DFT results

Task: estimate the r2SCAN result for Ni7GaSi16 [Fm-3m].
Answer: enthalpy of formation -0.20 eV per atom

Q: What does r2SCAN give for tetragonal Pd₄DyP₂ [P4₂/mnm]?
A: The enthalpy of formation is -0.88 eV per atom.

Task: estimate the r2SCAN result for orthorhombic Co₂TiB₄ [Immm].
Answer: enthalpy of formation -0.58 eV per atom

Q: What does r2SCAN give for orthorhombic Zn₃Pt₄Ca₂ [Cmce]?
A: The enthalpy of formation is -0.82 eV per atom.

Task: estimate the r2SCAN result for monoclinic Ag₄K₂Se₃ [C2/m].
Answer: enthalpy of formation -0.63 eV per atom

Q: What does r2SCAN give for Sc7IrMo12O48 [P1]?
A: The enthalpy of formation is -2.54 eV per atom.

Task: estimate the r2SCAN+rVV10 result for CsHf2Cl9 [P2/c].
Answer: enthalpy of formation -2.26 eV per atom

Task: estimate the r2SCAN result for trigonal BeCaO₂ [P3₁21].
Answer: enthalpy of formation -3.06 eV per atom

Task: estimate the r2SCAN result for Dy4TcGa12 [Im-3m].
Answer: enthalpy of formation -0.59 eV per atom

Task: estimate the r2SCAN result for orthorhombic PdScP [Pnma].
Answer: enthalpy of formation -1.33 eV per atom

Q: What does r2SCAN give for La2C2Te [C2/c]?
A: The enthalpy of formation is -0.99 eV per atom.

Q: What does r2SCAN give for monoclinic Tc₂P₃ [C2/m]?
A: The enthalpy of formation is -0.60 eV per atom.

Q: What does r2SCAN+rVV10 give for orthorhombic RhTaP [Pnma]?
A: The enthalpy of formation is -0.88 eV per atom.

Q: What does r2SCAN give for α-aluminum?
A: The enthalpy of formation is 0.00 eV per atom.

Q: What does r2SCAN give for luzonite Cu₃AsS₄?
A: The enthalpy of formation is -0.28 eV per atom.
Experimentally, Cu3AsS4 (Pmn21) has a formation enthalpy of -172.2 kJ/mol (powder, 298 K, EMF).

Task: estimate the PBEsol result for cubic Ni₂Zr₄N [Fd-3m].
Answer: enthalpy of formation -0.85 eV per atom